According to DFT (r2SCAN), YMg5Zn14O(OH)20F19 (P1, no. 1) has a shear elastic modulus of 46 GPa and an E of 119 GPa.
According to r2SCAN+rVV10, Li6LaSb2As (R3m, no. 160) has a K_0 of 44 GPa.
According to r2SCAN+rVV10, BaGeN2 (Cmce, no. 64) has a shear elastic modulus of 31 GPa and an E of 85 GPa.
At the DFT (r2SCAN) level, the (2-1-12) face of Ca6Sc2O9 (P-31m, no. 162) shows a surface energy σ of 0.8 J/m2.
At the DFT (r2SCAN) level, RbZr2N3 (I4/mmm, no. 139) shows an average volume per atom of 16 Å³ per atom.
According to DFT (r2SCAN), KHgF3 (Pm-3m, no. 221) has a shear elastic modulus of 14 GPa and an E of 38 GPa.
According to DFT (r2SCAN), TaB (I4_1/amd, no. 141) has a K_0 of 301 GPa. Experimentally, TaB (Cmcm) has a bulk modulus of 302 GPa (compression measurement).
According to DFT (r2SCAN), Cu4Mg7PtAl4Se16 (P-4, no. 81) has an average volume per atom of 24 Å³ per atom.
At the DFT (r2SCAN) level, Sc3Zr6Hg4B16 (C2/m, no. 12) shows a magnetization M of 0.0 Bohr magnetons per atom.
According to DFT (r2SCAN), Si12C11 (C222, no. 21) has an average volume per atom of 11 Å³ per atom.
According to DFT (r2SCAN), Gd2IrO6 (P2_12_12_1, no. 19) has a formation energy from the elements of -2.5 eV atom⁻¹.
At the r2SCAN+rVV10 level, the (111) surface of Rb2MoS4 (Pnma) shows a surface energy σ of 0.3 J/m2.